First-principles data

- CaMg3H4As4 (P2): MACE-MPA-0 (machine-learned potential) volume 18.9 Å³ per atom
- Ca2PtAu (Fm-3m): TPSS volume 22.3 Å³ per atom
- Ti6PdPb (Pm-3): DFT-PBEsol volume 16.6 Å³ per atom
- HfW2Si2C5 (R3m): DFT-HSE06 volume 12.4 Å³ per atom
- C15 ZrCo2 (Fd-3m), +0.8% strain applied along the [001] axis: MS2 volume 13.2 Å³ per atom [experiment: unstrained ZrCo2 (Fd-3m): volume = 13.89 Å³/atom (diffraction)]
- CsNaMg2As2 (P4mm): DFT-PBEsol volume 28.3 Å³ per atom
- MgScPt (Cmcm), -1.5% biaxial strain in the (001) plane: r2SCAN+SOC volume 18.3 Å³ per atom
- Al3InSi2O10 (Pnn2): SevenNet-l3i5 (machine-learned potential) volume 11.9 Å³ per atom
- AgMnInTe3 (P1), +1.5% (100) biaxial strain: DFT-PBEsol volume 31.9 Å³ per atom
- TaTiMo2P4 (Pmm2): DFT-r2SCAN volume 14.9 Å³ per atom
- vacancy-ordered double perovskite cesium zirconium bromide (Fm-3m): PET-OMat-S (machine-learned potential) volume 39.6 Å³ per atom
- Cr2Mn3Al (P4/mmm), -1.5% (001) biaxial strain: revTPSS volume 10.8 Å³ per atom
- Ir5GaAl4 (P4/mmm): DFT-PBEsol volume 13.4 Å³ per atom
- V2Nb2CN3 (Amm2): MACE-MPA-0 (machine-learned potential) volume 10.1 Å³ per atom
- ScInS2 (P63/mmc): vdW-DF-cx volume 21.7 Å³ per atom
- BaZnGa2Al (I-4m2), -1% uniaxial strain along [001]: DFT-r2SCAN volume 22.0 Å³ per atom
- BaTiN2 (P4/nmm): r2SCAN+rVV10 volume 15.8 Å³ per atom
- RbK2NaBr4 (P2/m), +3% biaxial strain in the (001) plane: rev-vdW-DF2 volume 36.3 Å³ per atom
- cubic BaZrO3 (Pm-3m): SG4 volume 14.6 Å³ per atom [experiment: volume = 14.73 Å³/atom (diffraction)]
- CdHgZn2Se4 (P-42m): Stillinger-Weber (force field) volume 25.2 Å³ per atom
- TaSi (P213): DFT-PBEsol volume 15.6 Å³ per atom
- Nb4Mo (I4/m), +1% (001) biaxial strain: DFT-r2SCAN volume 17.7 Å³ per atom
- IrAgCuAl (F-43m): DFT-PBEsol volume 13.8 Å³ per atom
- CsRbBr2 (R-3m): DFT (LDA) volume 40.0 Å³ per atom
- HfIn2Zn (I-4m2): DFT-HSE06 volume 20.7 Å³ per atom
- ZrZnAl2 (P4/mmm): DFT-r2SCAN volume 16.7 Å³ per atom
- Co4Al5Si3 (P-43m): DFT-PBEsol volume 13.8 Å³ per atom
- zirconium germanate (I41/amd), +1% (001) biaxial strain: rigid-ion Morse (force field) volume 12.0 Å³ per atom [experiment: unstrained ZrGeO4 (I41/a): volume = 10.41 Å³/atom (diffraction)]
- V2W (Fmmm): DFT-r2SCAN volume 14.1 Å³ per atom
- InGa5As5Sb (P3m1): DFT-HSE06 volume 24.8 Å³ per atom
- BeZnTe2 (P-4m2): DFT-r2SCAN volume 25.5 Å³ per atom
- Fr2ZnH4 (I4/mmm): SOGGA volume 17.8 Å³ per atom